C16H18 (C2/c): calculated and measured properties

Volume: calculated: r2SCAN+rVV10 7.94 Å³/atom | experiment: 9.17 Å³/atom (293 K, diffraction); 8.36 Å³/atom (123 K, diffraction)